Ni2Cu5 (C2/m), (100) surface, 4.1 Å film by PBE (remark: doubtful: it includes the strain energy of another functional's geometry) => γ_surf 2.15 J/m²
ordered AlSb₀.₅As₀.₅ (No. 115), Ge_Al, 1 in 16 by PBEsol => substitution energy E_sub 1.26 eV
(110)-oriented As1 In1 surface, 13.1 Å film by PBE => calculated minimum direct band gap 0.488 eV [measured: bulk As1 In1 (zinc blende, F-43m): band gap 0.42 eV]
Sc3SbAs2Se3Te6, sheet by PBE => calculated electronic band gap 0.65 eV
Ta1 W1, (100)-oriented slab, about 11 Å thick by LDA => WF 4.31 eV
Ge2BiSbTe5 (Cm), (010) surface, 6.1 Å film by LDA (remark: doubtful: it includes the strain energy of another functional's geometry) => γ_surf 0.20 J/m²
Al1 In1 O3 (No. 161), Zn_In, 1 in 8 by SevenNet-0 (machine-learned potential) => substitution energy E_sub 1.22 eV
PbSiC2 (P3m1) by AM05 (remark: doubtful: it includes the strain energy of another functional's geometry) => formation energy 0.87 eV/atom
ordered GaSe₀.₅S₀.₅, two-dimensional (2D) nanosheet by HSE06 (remark: doubtful) => valence band maximum below the vacuum level 6.50 eV
Bi1 Sb1 Se3 (No. 12) by PBE+D3(BJ) => lattice parameter a 14.57 Å, length of lattice vector b 3.993 Å, unit-cell parameter c 9.167 Å, calculated density 7.082 g/cc, mean nearest-neighbour distance 2.710 Å, angle between the a and c axes of the conventional cell 93.74 deg
HfSnS4 (Imma) by PET-MAD-S 1.6 (machine-learned potential) => volume 23.5 Å³ per atom
C1 Nb1 Ta1, (112̄0)-oriented slab, about 9 Å thick by r2SCAN => DOS within ~0.2 eV of EF 0.529 states/eV per atom
La3Al3N2O6 (Cm), neutral Al vacancy (4-fold site), 28-atom cell, from the pure elements by MACE-MPA-0 (machine-learned potential) => formation enthalpy 6.54 eV
(010)-oriented C2 Mo1 S2 W1 surface (No. 8), 5.6 Å film by LDA => γ_surf 0.15 J/m²
Ge5Si7 (Cm), neutral Si vacancy (site 2 of 7), 36-atom cell by LDA (remark: doubtful) => M_tot per cell 0.333 μB, max. atomic spin moment ms 0.168 μB
Au3 Mg2 (No. 164), neutral Au_Mg, 30-atom cell, Mg-rich by MS2 (remark: doubtful: it includes the strain energy of another functional's geometry) => formation enthalpy 1.51 eV
4H-SnS₂ (No. 186), two-dimensional (2D) nanosheet, 1 layer by WC => calculated minimum direct band gap 1.764 eV [measured: bulk SnS2 (P-3m1): smallest direct gap 2.88 eV (optical measurement)]
rock-salt TiN (Fm-3m), (001) surface, 14.9 Å film by LDA (VWN) => calculated electronic band gap 0.00 eV [measured: bulk TiN (rock-salt (B1), Fm-3m): band gap 0 eV (a metal, no gap)]
(110)-oriented Ga1 Sb1 surface, 6.5 Å film by SCAN (remark: doubtful: it includes the strain energy of another functional's geometry) => γ_surf 0.61 J/m²
(100)-oriented matlockite-type BaFI surface, 6.9 Å film by RPBE => electron affinity 1.59 eV
ordered In₀.₅Ga₀.₅As (No. 156) by SevenNet-l3i5 (machine-learned potential) => formation energy -0.26 eV/atom
As1 Cd1 P1 Sn1 (No. 24) by LDA => formation energy -0.08 eV/atom
WMoO4 (Cmmm) by r2SCAN => lattice parameter a 6.987 Å, length of lattice vector b 7.015 Å, unit-cell parameter c 2.702 Å, calculated density 8.620 g/cc, mean nearest-neighbour distance 1.967 Å, O–neighbour distance averaged over the 3 closest atoms 2.018 Å
Bi1 Sb1 Se1 Te2, P_Te (site 2 of 4) in a sheet, 1 in 8 by PBE+D3(BJ) (remark: doubtful) => WF 5.11 eV